Calculated properties

According to DFT (PBE), Ge2N2O in Cmc21 has a length of lattice vector a of 9.459 Å, a unit cell dimension b of 5.850 Å and a lattice parameter c of 5.193 Å. Experimentally, it has a = 9.312, b = 5.755, c = 5.105 Å (time-of-flight neutron diffraction, on the paper's own axes).
According to DFT (PBEsol), a 2D form of W3S5Se has a length of lattice vector a of 3.166 Å, a unit cell dimension b of 16.44 Å and a vertical distance between the top and bottom atoms of 3.312 Å.
At the DFT (PBE) level, P_Ge (site 3 of 3) in SnSi5C3Ge3 in No. 156 (substituted fraction x = 1/9) shows a length of lattice vector a of 3.586 Å, a lattice parameter c of 17.93 Å, a ⟨d_NN⟩ (dopant site, 4-fold coordination) of 2.280 Å and an atomic volume change ΔΩ/Ω_0 of -1.376 %.
At the DFT (PBE) level, Cd_Sc (site 1 of 2) in InSc2N3 in No. 164 (substituted fraction x = 1/12) shows a length of lattice vector a of 3.259 Å, a lattice parameter c of 15.88 Å, a ⟨d_NN⟩ (dopant site, 6-fold coordination) of 2.408 Å and an atomic volume change ΔΩ/Ω_0 of 1.154 %.
At the DFT (PBEsol) level, CrSi2-type TaGe2 shows a length of lattice vector a of 4.944 Å and a lattice parameter c of 6.739 Å. Measurements on it find a = 4.958, c = 6.751 Å (CrSi2 type).
According to DFT (PBEsol), Sb4Se3Te3 in C2/m has a length of lattice vector a of 20.00 Å, a unit cell dimension b of 4.139 Å, a lattice parameter c of 7.121 Å, a ρ_calc of 6.264 g/cm³, an average nearest-neighbour interatomic distance of 2.872 Å and a β angle of the conventional unit cell of 95.65 degrees.
At the DFT (PBE) level, HfLiGa in P-6m2 shows a length of lattice vector a of 4.402 Å, a lattice parameter c of 3.092 Å, a ρ_calc of 8.165 g/cm³, an average nearest-neighbour interatomic distance of 2.686 Å and a shortest interatomic distance of 2.541 Å.
At the DFT (PBEsol) level, WGeSi in P4/nmm shows a length of lattice vector a of 3.251 Å and a lattice parameter c of 8.018 Å.
According to DFT (PBEsol), Pb15SbS16 in No. 160 has a length of lattice vector a of 16.66 Å and a lattice parameter c of 10.21 Å.
According to DFT (r2SCAN), As_Te (site 4 of 5) in ZnCd5SeTe5 in No. 156 (substituted fraction x = 1/15) has a length of lattice vector a of 4.490 Å, a lattice parameter c of 22.37 Å, a ⟨d_NN⟩ (dopant site, 4-fold coordination) of 2.588 Å and an atomic volume change ΔΩ/Ω_0 of -1.538 %.
At the DFT (PBEsol) level, a slab cut parallel to the (11-20) plane of CuAl (with a thickness of about 8 Å) shows a length of lattice vector a of 4.040 Å, a unit cell dimension b of 4.768 Å, an average nearest-neighbour interatomic distance of 2.479 Å and a vertical distance between the top and bottom atoms of 7.033 Å.
According to DFT (PBEsol), InB2P2As in No. 119 has a length of lattice vector a of 3.488 Å and a lattice parameter c of 15.90 Å.
At the DFT (r2SCAN) level, Ge_Si (next to 2 Pd, 5 Si, 2 Ti and 3 Zr) in PdTiZr2Si4 in No. 6 (dopant: Ge, 6.25%) shows a length of lattice vector a of 5.306 Å, a unit cell dimension b of 3.738 Å, a lattice parameter c of 6.614 Å, a ⟨d_NN⟩ (dopant site, 12-fold coordination) of 2.855 Å and an atomic volume change ΔΩ/Ω_0 of 0.505 %.
At the DFT (PBE) level, Y4AsO4Cl in No. 10 shows a length of lattice vector a of 6.632 Å, a unit cell dimension b of 3.854 Å and a lattice parameter c of 6.819 Å.
According to DFT (PBEsol), Pb_Ba in 3C-RuBaO3 (substituted fraction x = 1/7) has a length of lattice vector a of 3.970 Å, a ⟨d_NN⟩ (dopant site, 12-fold coordination) of 2.786 Å and an atomic volume change ΔΩ/Ω_0 of -0.436 %.
At the DFT (PBEsol) level, C_Ge (site 1 of 6) in SnSi5Ge6 in No. 156 (substituted fraction x = 1/24) shows a length of lattice vector a of 3.955 Å, a lattice parameter c of 19.39 Å, a ⟨d_NN⟩ (dopant site, 4-fold coordination) of 2.042 Å and an atomic volume change ΔΩ/Ω_0 of -2.584 %.
According to DFT (PBEsol), GaAlO3 in No. 148 has a length of lattice vector a of 4.887 Å, a lattice parameter c of 13.26 Å, a ρ_calc of 5.258 g/cm³, an average nearest-neighbour interatomic distance of 1.884 Å and an average distance from Al to its 6 nearest neighbors of 1.918 Å.
At the DFT (PBEsol) level, PtCoB in No. 69 shows a length of lattice vector a of 4.667 Å, a unit cell dimension b of 7.443 Å, a lattice parameter c of 7.230 Å, a ρ_calc of 14.01 g/cm³, an average nearest-neighbour interatomic distance of 2.240 Å and an average distance from Pt to its 15 nearest neighbors of 2.621 Å.
According to DFT (r2SCAN), ordered Hf0.25Zr0.25Ti0.5O2 in No. 3 has a length of lattice vector a of 4.892 Å, a unit cell dimension b of 5.173 Å and a lattice parameter c of 5.030 Å.
According to DFT (PBE), In_Sn in SnGaPt6 in No. 123 (substituted fraction x = 1/4) has a length of lattice vector a of 4.001 Å, a lattice parameter c of 7.992 Å, a ⟨d_NN⟩ (dopant site, 12-fold coordination) of 2.864 Å and an atomic volume change ΔΩ/Ω_0 of -0.155 %.
According to DFT (PBE), orthorhombic Ti2La2O7 in No. 36 has a length of lattice vector a of 3.896 Å, a unit cell dimension b of 25.84 Å and a lattice parameter c of 5.688 Å.
According to DFT (PBEsol), rutile VO2 in No. 136 has a length of lattice vector a of 4.540 Å, a lattice parameter c of 2.806 Å, a ρ_calc of 4.762 g/cm³, an average nearest-neighbour interatomic distance of 1.907 Å and a shortest interatomic distance of 1.907 Å. Experimentally, VO2 (P42/mnm) has a = 4.554, c = 2.856 Å (rutile, high-temperature metallic phase) and a density of 4.67 g/cm³ (rutile).
According to rev-vdW-DF2, Sb_W in TaWTe4 in No. 187 (substituted fraction x = 1/4) has a length of lattice vector a of 3.696 Å, a lattice parameter c of 13.71 Å, a ⟨d_NN⟩ (dopant site, 6-fold coordination) of 2.963 Å and an atomic volume change ΔΩ/Ω_0 of 3.124 %.
At the PBE+D3(BJ) level, AlInCdS4 in No. 160 shows a length of lattice vector a of 3.844 Å, a lattice parameter c of 37.33 Å, a ρ_calc of 3.989 g/cm³, an average nearest-neighbour interatomic distance of 2.375 Å and an average layer-to-layer distance of 12.44 Å.
At the DFT (PBE) level, HgPdCs2Cl6 in No. 139 shows a length of lattice vector a of 7.661 Å, a lattice parameter c of 10.98 Å, a ρ_calc of 4.048 g/cm³, an average nearest-neighbour interatomic distance of 2.643 Å and an average Cl nearest-neighbor distance of 2.341 Å. In experiments on HgPdCs2Cl6 (I4/mmm), a = 7.432, c = 10.874 Å (diffraction).
At the DFT (PBEsol) level, alpha-Sn in Fd-3m shows a length of lattice vector a of 6.537 Å, a ρ_calc of 5.646 g/cm³, an average nearest-neighbour interatomic distance of 2.831 Å and a smallest separation between two non-hydrogen atoms of 2.831 Å. In the lab, Sn (Fd-3m) shows a = 6.5 Å (α (gray tin), diamond, 286 K) and a density of 5.8 g/cm³ (grey, cubic, 298 K).
According to DFT (PBEsol), Al_Si in Ge2Si in No. 12 (dopant: Al, 25%) has a length of lattice vector a of 13.22 Å, a unit cell dimension b of 3.975 Å, a lattice parameter c of 5.657 Å, a ⟨d_NN⟩ (dopant site, 4-fold coordination) of 2.464 Å and an atomic volume change ΔΩ/Ω_0 of 2.076 %.
At the DFT (r2SCAN) level, SnLiKN2 in No. 115 shows a length of lattice vector a of 3.701 Å and a lattice parameter c of 6.256 Å.
According to r2SCAN+D3(BJ), Fe_Ga (site 4 of 4) in ordered GaTe0.75S0.25 in No. 1 (substituted fraction x = 1/16) has a length of lattice vector a of 3.957 Å, a unit cell dimension b of 6.826 Å, a lattice parameter c of 8.630 Å, a ⟨d_NN⟩ (dopant site, 4-fold coordination) of 2.550 Å and an atomic volume change ΔΩ/Ω_0 of -0.339 %.
At the DFT (PBEsol) level, ordered Ge0.4Si0.6 in No. 44 shows a length of lattice vector a of 3.913 Å, a unit cell dimension b of 3.916 Å and a lattice parameter c of 27.63 Å.
At the DFT (PBEsol) level, GaAl3As2Sb2 in Pm shows a length of lattice vector a of 7.233 Å, a unit cell dimension b of 4.184 Å, a lattice parameter c of 7.252 Å, a ρ_calc of 4.363 g/cm³, an average nearest-neighbour interatomic distance of 2.511 Å and a β angle of the conventional unit cell of 109.3 degrees.
At the DFT (PBEsol) level, Bi substituting for Sn in AgCuNiSn in F-43m (1 in 8) shows a length of lattice vector a of 6.189 Å, a ⟨d_NN⟩ (dopant site, 8-fold coordination) of 2.746 Å and an atomic volume change ΔΩ/Ω_0 of 1.191 %.